First-principles data

We ran r2SCAN on LaAu₁₁Zn (space group C2/m) and found that its V/N is 19.0 Å³ per atom.
We ran r2SCAN on NaCeS₂ (space group R-3m) and found that its V/N is 24.9 Å³ per atom.
When NaAu₂Zn₉ (space group I4₁/amd) is calculated with r2SCAN, the V/N is 16.4 Å³ per atom.
When HfS₂ (space group R-3m) is calculated with r²SCAN+rVV10, the V/N is 24.5 Å³ per atom.
We ran r2SCAN on olivine-type Mg₂SnS₄ and found that its V/N is 21.9 Å³ per atom.
When NbBO₄ (space group I4₁/amd) is calculated with HSE06, the V/N is 8.8 Å³ per atom. As measured, NbBO4 (I41/amd) has a volume of 8.81 Å³/atom (diffraction).
When ScTaO₄ (space group P2₁/c) is calculated with HSE06, the V/N is 11.7 Å³ per atom.
When Hf2NiGa3 (space group Cm) is calculated with r2SCAN, the V/N is 16.1 Å³ per atom.
We ran r²SCAN+rVV10 on PrCuS₂ (space group P2₁/c) and found that its V/N is 20.0 Å³ per atom. As measured, it has a volume of 20.10 Å³/atom (diffraction).
We ran r²SCAN+rVV10 on LiLa(CN2)2 (space group P21/m) and found that its V/N is 12.6 Å³ per atom.
We ran r2SCAN on FeAl₆Ge₂ (space group P-62m) and found that its V/N is 15.8 Å³ per atom.
When Sr2CdZnS4 (space group I-42m) is calculated with r2SCAN, the V/N is 28.8 Å³ per atom.
When ErInO3 (space group P63cm) is calculated with r²SCAN+rVV10, the V/N is 13.6 Å³ per atom.
We ran r2SCAN on Mn₂FeGe (space group F-43m) and found that its V/N is 12.9 Å³ per atom.
We ran r2SCAN on V₂O₅ (space group Pnma) and found that its V/N is 12.9 Å³ per atom. Experiment gives V2O5 (Pmmn) a volume of 12.91 Å³/atom (diffraction).
When Sr₂MgWO₆ (space group P2₁/c) is calculated with r²SCAN+rVV10, the V/N is 12.2 Å³ per atom.
We ran r2SCAN on orthorhombic SrPbO3 (space group Pnma) and found that its V/N is 14.8 Å³ per atom. As measured, it has a volume of 14.54 Å³/atom (diffraction).
We ran r2SCAN on K₂BaTa₂O₇ (space group I4/mmm) and found that its V/N is 14.7 Å³ per atom.
When rhodarsenide (Rh₂As) is calculated with r2SCAN, the V/N is 14.3 Å³ per atom.
We ran r2SCAN on Na₈Al₆Si₆O₂₅ (space group R3) and found that its V/N is 15.3 Å³ per atom.
We ran r²SCAN+U on perovskite LuGaO₃ and found that its V/N is 10.7 Å³ per atom.
When Ca₅Ge₂N₆ (space group C2/c) is calculated with r²SCAN+rVV10, the V/N is 14.9 Å³ per atom.
We ran r2SCAN on Sc₃MoN₄ (space group P-1) (spin-paired calculation) and found that its V/N is 10.9 Å³ per atom.
When Na₄SnSe₄ (space group P-42₁c) is calculated with r2SCAN, the V/N is 26.9 Å³ per atom.